{"formula": "orthorhombic NiTiSi", "xc": "SevenNet-l3i5 (machine-learned potential)", "V/N [Å3/atom]": 13.2, "experiment": "volume = 13.19 Å³/atom (diffraction)"}
{"formula": "half-Heusler PtHfGe", "sg": "F-43m, cubic", "xc": "DFT (PBEsol)", "V/N [Å3/atom]": 19.0}
{"formula": "Pb5SeTe4", "sg": "R-3m, rhombohedral", "xc": "MACE-MPA-0 (machine-learned potential)", "V/N [Å3/atom]": 34.3}
{"formula": "GaIn2Se3", "sg": "Cm, monoclinic", "xc": "PBE+D3(BJ)", "V/N [Å3/atom]": 27.8}